Simulation summary

Compound	Space group	Case	lab value	Method	Result
ordered LuGaSi₀.₅Ge₁.₅O₇	C2/m	-	-	DFT (PBEsol)	ΔEf -2.30 eV atom⁻¹
SrMgCu₂Si₂	P3̄m1	in the SrMgPt₂Si₂ lattice	-	DFT (PBEsol)	c-axis resistivity–mean free path product 17.89 10⁻¹⁶ Ω m²
Mn₂CoZn	P4mm	-	-	DFT (LDA)	density of states within about 0.2 eV of the Fermi energy 1.063 states/eV per atom; Fermi-surface average of vF 1.576 10⁵ m/s; spin polarization ratio near the Fermi energy 22.95 %; largest local spin magnetic moment μ_spin 3.073 μB
Cu₃S₂	R32	-	-	DFT (LDA)	density of states within about 0.4 eV of the Fermi energy 0.691 states/eV per atom
TiSi2-type RuAl₂	-	[010] axis strained by +1.5%, remaining dimensions unchanged	-	DFT (LDA)	total energy per atom referenced to zero strain 3.131 meV/atom; axial stress under uniaxial loading (tensile positive) 4.885 GPa
YGa₃N₄	I4̄2m	-	-	optB88-vdW	cell volume per atom 13.4 Å³ per atom
Na2AsPS4	P1	+1% uniaxial strain along [001]	-	DFT (r2SCAN)	maximum first-shell As–neighbour separation r_max 2.354 Å
LaYNi₄In₂	P6̄m2	-	-	hybrid DFT (HSE06)	cell volume per atom 18.8 Å³ per atom
Sc₃Se₂S	Immm	+2% [001] uniaxial strain	-	DFT (LDA)	calculated bandgap 0.00 eV
AgSiAs	R3m	in the AgSiP lattice	-	r2SCAN+D4	calculated bandgap 0.35 eV
Sr₂Co₃Ge	R3̄m	-	-	DFT (PBEsol)	stiffness matrix element C13 53.91 GPa; stiffness matrix element C33 93.44 GPa; stiffness matrix element C44 17.90 GPa; largest local spin magnetic moment μ_spin 0.863 μB; Hill-averaged Poisson ratio 0.352; longitudinal acoustic velocity (polycrystalline average) 4.033 km/s
B₃As₂N	Cmc2₁	-	-	DFT (PBEsol)	conduction-band effective mass 0.36 mₑ
RuN2	Pnnm	+1.5% uniaxial strain along [001]	-	r2SCAN-L	total energy per atom referenced to zero strain 2.051 meV/atom; axial stress under uniaxial loading (tensile positive) 5.151 GPa
LuScSe₂	R3̄m	-	-	DFT (r2SCAN)	density of states within about 0.2 eV of the Fermi energy 0.555 states/eV per atom; Fermi-surface average of vF 6.206 10⁵ m/s; direction-averaged Drude plasma frequency 5.885 eV; basal-plane Drude plasma energy ħω_p 6.015 eV; ωp ∥ c 5.616 eV; ⟨ρλ⟩ (orientational average) 10.69 10⁻¹⁶ Ω m²
Sc₂SnP	Cmcm	-	-	LAK	density of states within about 0.2 eV of the Fermi energy 0.366 states/eV per atom
ordered Sc₁.₅In₀.₅YN₃	P3m1	-	-	BLYP	conduction-band effective mass 0.35 mₑ
FrLuO₂	P6₃/mmc	-	-	DFT (r2SCAN)	direction-averaged hole mass mh (harmonic mean) 0.924 mₑ
Y₄Au₃Li	P4/mmm	-	-	vdW-DF3-opt1	cell volume per atom 23.0 Å³ per atom
WSe₃	Pbcm	-	-	PET-OMAD-S (machine-learned potential)	cell volume per atom 38.5 Å³ per atom
YSc₂S₃	P3̄m1	-	-	DFT (r2SCAN)	ΔEf -2.19 eV atom⁻¹
Al2PAs	P3m1	-	-	PBEsol+D3(BJ)	calculated lowest direct band-gap energy E_dir 1.870 eV
PbGe₂Te₃	Cm	-	-	DFT (r2SCAN)	calculated bandgap 0.74 eV
Sb₃GaP₄	P3m1	-	-	hybrid DFT (HSE06)	cell volume per atom 31.9 Å³ per atom
ordered CdS₀.₂₅Se₀.₅Te₀.₂₅	R3m	-	-	DFT (PBEsol)	density of states within about 0.2 eV of the Fermi energy 0.187 states/eV per atom
B2PSb	R3m	+0.5% uniaxial strain along [0001]	-	DFT (r2SCAN)	lattice constant a 3.474 Å; c-axis length 34.27 Å; ρ 4.851 g/cc; ⟨dNN⟩ 2.055 Å; shortest Sb–neighbor distance in the first coordination shell 2.178 Å; maximum first-shell Sb–neighbour separation r_max 2.310 Å
CuGeF₆	P1̄	ε_biax = -0.5% in the (001) plane	-	hybrid DFT (HSE06)	maximum first-shell Cu–neighbour separation r_max 1.937 Å
delafossite YCuO₂	R3̄m	-1% [112̄0] uniaxial strain	-	hybrid DFT (HSE06)	calculated lowest direct band-gap energy E_dir 4.016 eV
SrIrO₃	Imma	-	SrIrO3 (Pnma): band gap = 0 eV (a metal, no gap)	hybrid DFT (HSE06)	calculated bandgap 0.00 eV
Al2PSb	Pmc21	-0.5% biaxial strain in the (001) plane	-	PET-OMat-S+D3(BJ) (machine-learned potential)	cell volume per atom 24.1 Å³ per atom
KTlS3	Cmc21	-	-	BEEF-vdW	ΔEf -0.61 eV atom⁻¹
YPdAlSi2	I-4m2	-	-	hybrid DFT (HSE06)	density of states within about 0.2 eV of the Fermi energy 0.255 states/eV per atom
ScPt8	I4/mmm	-	-	r2SCAN-L	density of states within about 0.2 eV of the Fermi energy 1.004 states/eV per atom